Simulation summary

GGA-PBE run on As2Se3, ultrathin sheet finished: formation energy from the elements = -0.12 eV/atom
PW91 run on GeSi5N8 (space group I-4), +1.6% biaxial strain in the (001) plane finished: theoretical minimum direct energy gap = 3.746 eV
PET-OMat-S (machine-learned potential) run on V2ZrHf2O10 (space group R3m) finished: incompressibility = 243 GPa
DFT-LDA run on ordered W0.5Mo0.5Se0.5Te1.5 (space group P3m1) finished: average volume per atom = 22.9 A^3/atom
PET-OMat-S (machine-learned potential) run on Cu2AgIn (space group P-3m1) finished: average volume per atom = 16.6 A^3/atom
MACE-MPA-0 (machine-learned potential) run on RuTaSe4 (space group P2_1/c) finished: formation energy from the elements = -0.35 eV/atom
rev-vdW-DF2 run on PbHgSb2Te5 (space group P3m1) finished: density = 7.444 g cm⁻³, average nearest-neighbour interatomic distance = 3.089 angstrom, unit-cell parameter a = 4.414 angstrom, c-axis length = 17.04 angstrom, avg. NN distance at the Pb site (6 neighbors) = 3.225 angstrom
GGA-PBE run on hcp Ti, -0.8% (10-10) biaxial strain finished: electronic density of states near the Fermi level (within about 0.2 eV) = 1.006 states/eV per atom, average electron speed at the Fermi level = 2.697 10⁵ m/s
CHGNet 0.3.0+D3(BJ) (machine-learned potential) run on CdTe, +1% (111) biaxial strain finished: frequency of the lowest Γ-point optical mode (negative values denote imaginary frequencies) = 110.2 cm^-1
HSE06@PBE run on AlYO3 (space group I4/mcm) finished: theoretical electronic band gap = 5.54 eV
GGA-PBE run on PtCo2Ni (space group P4/mmm), on the lattice of FeCo2Ni finished: net magnetization = 1.12 μ_B/atom
GGA-PBE run on InAl3Sb4 (space group Amm2) finished: density = 4.473 g cm⁻³, average nearest-neighbour interatomic distance = 2.716 angstrom, unit-cell parameter a = 4.477 angstrom, b = 8.952 angstrom, c-axis length = 12.65 angstrom, avg. NN distance at the Sb site (4 neighbors) = 2.741 angstrom
rVV10 run on VWSTe3 (space group P3m1) (remark: doubtful) finished: electronic density of states near the Fermi level (within about 0.2 eV) = 0.191 states/eV per atom, spin polarisation in the vicinity of the Fermi level = -30.87 %
PBE+D3(BJ) run on PtSnS2Se2 (space group P2/m) finished: density = 6.869 g cm⁻³, average nearest-neighbour interatomic distance = 2.478 angstrom, unit-cell parameter a = 5.417 angstrom, b = 3.736 angstrom, c-axis length = 6.403 angstrom, lattice parameter β (conventional cell) = 91.17 deg
MACE-MPA-0 (machine-learned potential) run on Sr2CoVO6 (space group P4/mmm), at 4 GPa finished: average volume per atom = 11.5 A^3/atom
DFT-LDA run on Cs3ClBr2 (space group P-6m2) (remark: doubtful) finished: hole effective mass (harmonic mean over directions) = 2.277 m0
GGA-PBEsol run on FeSe, ultrathin sheet, in-plane εxx = εyy = -2% (remark: doubtful; without LO-TO splitting) finished: maximum zone-center phonon frequency (no LO-TO splitting) = 363 cm^-1
PET-OMAD-S (machine-learned potential) run on HfMo2CN2 (space group P3m1) finished: frequency of the lowest Γ-point optical mode (negative values denote imaginary frequencies) = 102.2 cm^-1
PET-OMAD-S (machine-learned potential) run on hexagonal Li3Sb finished: average volume per atom = 19.2 A^3/atom [expt.: volume 19.88 Å³/atom (diffraction)]
MS2 run on MnSSe, ultrathin sheet finished: largest local magnetic moment (spin contribution) = 2.797 μ_B
r2SCAN+D3(BJ) run on ScHO2 (space group Cmc2_1) (remark: without LO-TO splitting) finished: maximum zone-center phonon frequency (no LO-TO splitting) = 3215 cm^-1
SevenNet-l3i5 (machine-learned potential) run on Si7C (space group P-43m) finished: polycrystalline shear modulus in the Voigt-Reuss-Hill approximation = 41.88 GPa, Hill Young's modulus EH = 111.0 GPa, elastic stiffness c11 = 144.0 GPa, elastic stiffness c12 = 86.87 GPa, elastic stiffness c44 = 54.13 GPa
GGA-PBE run on NiPdSi2 (space group Pmn2_1), -1.2% uniaxial deformation along [010] finished: electronic density of states near the Fermi level (within about 0.2 eV) = 0.247 states/eV per atom
HSE run on ordered InSe0.875S0.125 (space group Cm) finished: theoretical minimum direct energy gap = 1.065 eV